1. CaFe4Ta (space group F-43m): rev-vdW-DF2 electronic density of states near the Fermi level (within about 0.2 eV) 0.801 states/eV per atom, spin polarisation of the electronic states near the Fermi level 15.25 %, maximum site-projected spin moment 1.682 μ_B
2. BiSbS3 (space group R3m), -3% uniaxial strain along [1-100]: MACE-MPA-0+D3(BJ) (machine-learned potential) atomic volume 24.6 Å³ per atom
3. Mo2SSe2Te (space group P3m1), P3m1 order with 4% unlike pairs: PBE0 (remark: doubtful: it includes the strain energy of another functional's geometry) energy per atom referenced to the P3m1-ordered phase with 8% unlike pairs 1.287 meV per atom
4. FeCoB2 (space group I-4m2): DFT-LDA magnetization M 0.35 μB/atom
5. Li2Pd7Pt7 (space group Cm), -0.8% biaxial strain in the (010) plane: PET-OMat-S (machine-learned potential) strain energy 1.583 meV per atom, mean in-plane normal stress in the tension-positive convention -2.159 GPa
6. CuIInP (space group I212121), +3% shear strain between [010] and [001]: revPBE strain energy 0.861 meV per atom, shearing stress (τ) 0.329 GPa
7. AlGaMg2O8Sc2 (space group Pm), +1.6% uniaxial strain along [100]: PET-OMat-S (machine-learned potential) strain energy 1.611 meV per atom, σ_uniaxial (tensile > 0) 2.838 GPa
8. strontium copper tungstate (Sr2CuWO6) (space group I4/m), -1.5% uniaxial strain along [100]: SevenNet-0 (machine-learned potential) atomic volume 12.9 Å³ per atom [observed: unstrained Sr2CuWO6 (I4/m): volume 12.40 Å³/atom (diffraction)]
9. C2SiTi (space group P3m1): r2SCAN meta-GGA calculated E_g (direct) 1.660 eV
10. rock-salt strontium oxide (space group Fm-3m), at 4 GPa: HSE06@PBE calculated E_g 5.01 eV [observed: SrO (Fm-3m) at ambient pressure: band gap 5.8 eV]
11. CaF6K2Zn (space group P4/mmm): PET-MAD-S 1.6 (machine-learned potential) elastic stiffness c44 20.60 GPa
12. CoPtSi4 (space group R-3m): PET-OMat-S (machine-learned potential) E_form -0.44 eV per atom
13. alpha-PbF2 (space group Pnma): DFT (PBEsol) E_form -2.37 eV per atom [observed: formation enthalpy -664 kJ/mol (orthorhombic)]
14. Li2NbO6Sb (space group R-3), +0.75% uniaxial strain along [0001]: MACE-MPA-0 (machine-learned potential) strain energy 0.375 meV per atom, σ_uniaxial (tensile > 0) 1.434 GPa
15. GeSi3 (space group P21/m): r2SCAN meta-GGA lowest q = 0 optical phonon frequency ν_opt (minus sign if imaginary) 78.66 cm-1
16. NaCl-type cerium monotelluride, +0.75% biaxial strain in the (001) plane: DFT (PBEsol) ρ_calc 7.240 g/cc, mean distance to the closest neighbouring atom 3.115 Å, minimum first-shell distance around Ce 3.115 Å, maximum first-shell Ce–neighbour separation r_max 3.139 Å, perpendicular strain ε_⊥ along the (001) normal -0.040 %
17. titanium dioxide(B) (space group C2/m), +3% biaxial strain in the (001) plane: SevenNet-l3i5 (machine-learned potential) strain energy 19.79 meV per atom, mean in-plane normal stress in the tension-positive convention 8.018 GPa
18. CoCuAl2 (space group P4/mmm), +3% uniaxial strain along [001], other dimensions held: DFT (PBE) magnetization M 0.12 μB/atom
19. La2Li2PbSi2 (space group Cmc21): DFT (PBEsol) E_form -0.53 eV per atom
20. Br4Sb (space group Cmmm): PET-OMat-S (machine-learned potential) (remark: doubtful: it includes the strain energy of another functional's geometry) E_form -0.60 eV per atom
21. Co2CuNi (space group I4/mmm): DFT (PBEsol) electronic density of states near the Fermi level (within about 0.2 eV) 1.157 states/eV per atom, ⟨v_F⟩ 2.656 10⁵ m/s, spin polarisation of the electronic states near the Fermi level -72.14 %, maximum site-projected spin moment 1.630 μ_B
22. SnAl2HfO6 (space group P4/mmm): MACE-MPA-0 (machine-learned potential) (remark: without LO-TO splitting) highest optical phonon frequency at Γ 859 cm-1
23. 1T-tantalum diselenide, -2% biaxial strain in the (0001) plane: rev-vdW-DF2 lowest q = 0 optical phonon frequency ν_opt (minus sign if imaginary) 153.3 cm-1
24. Cu2PbGeS4 (space group I-4), +2.4% biaxial strain in the (001) plane: DFT (PBEsol) (remark: without LO-TO splitting) highest optical phonon frequency at Γ 338 cm-1